L10 GaTi was studied in WC, where its B_0 equals 124 GPa.
In experiments on HfN (Fm-3m), the bulk modulus is 260 GPa. Within DFT-LDA, rock-salt HfN [Fm-3m] is found to have a B_0 of 311 GPa.
Within rigid-ion Morse (force field), octalithium stannate [P63cm, #185] is found to have a B_0 of 102 GPa.
Al2As3In [P3m1, #156] was studied in DFT (PBEsol), where its B_0 equals 66 GPa.